| Formula | Space group | System | Theory | Remark | Result | expt. |
|---|---|---|---|---|---|---|
| La4Ga3FeO12 | P-1 | - | PET-OMat-S (machine-learned potential) | - | polycrystalline shear modulus in the Voigt-Reuss-Hill approximation 74.51 GPa; aggregate Young's modulus Y (VRH) 192.6 GPa; Poisson's ratio from the Hill-averaged bulk and shear moduli 0.293; speed of sound (longitudinal, polycrystalline) 6.110 km s⁻¹; S-wave velocity of the polycrystalline material 3.308 km s⁻¹; Debye temperature from elastic wave velocities 475.5 K | - |
| Co2C | Pnnm | uniaxially strained by -1.5% along [100] | r²SCAN | - | distance from Co to its farthest first-shell neighbor 1.890 Å; strain averaged over the two transverse directions 0.533 % | - |
| rock-salt ZnS | Fm-3m | - | PBEsol | - | electronic density of states near the Fermi level (within about 0.2 eV) 0.238 states/eV per atom; mean magnitude of the group velocity on the Fermi surface 3.661 10⁵ m/s; polycrystalline shear modulus in the Voigt-Reuss-Hill approximation 51.67 GPa; aggregate Young's modulus Y (VRH) 132.5 GPa; stiffness matrix element C11 165.3 GPa; stiffness matrix element C12 69.38 GPa | ZnS (phase not stated): Young's modulus 75 GPa (CVD material); ZnS (β, F-43m): shear modulus 31.2 GPa |
| YMnRuGe2 | I-4m2 | - | MACE-MPA-0 (machine-learned potential) | - | heat of formation -0.6 eV atom⁻¹ | - |
| CoPtRu2Al4 | P4mm | - | SevenNet-0 (machine-learned potential) | without LO-TO splitting | top zone-centre optical mode 375 1/cm | - |
| Ag2Cu3 | R-3m | - | HSEsol | - | electronic density of states near the Fermi level (within about 0.2 eV) 0.231 states/eV per atom | - |
| CuSnF6 | P-31c | - | mBEEF | doubtful: the average over energy may be far from the value at the Fermi level itself, and can even change the other way | electronic density of states near the Fermi level (within about 0.4 eV) 0.329 states/eV per atom | - |
| Y2Ni4In3 | P-3m1 | - | PBEsol | - | V/N 17 Å³/atom | - |
| C18H14O2Se2 | P-1 | (001)-plane biaxial strain: +1.5% | AK13 | - | mh* (harmonic average over directions) 2.280 m₀ | - |
| PtNiSi | P4/nmm | - | r²SCAN | - | bulk modulus K 231 GPa | - |
| scheelite ScVO4 | - | (001)-plane biaxial strain: +1% | PBEsol | - | V/N 10 Å³/atom | unstrained ScVO4 (I41/amd): volume 11.72 Å³/atom (diffraction) |
| YZr8 | P6/mmm | - | MACE-MPA-0 (machine-learned potential) | - | heat of formation 0.0 eV atom⁻¹ | - |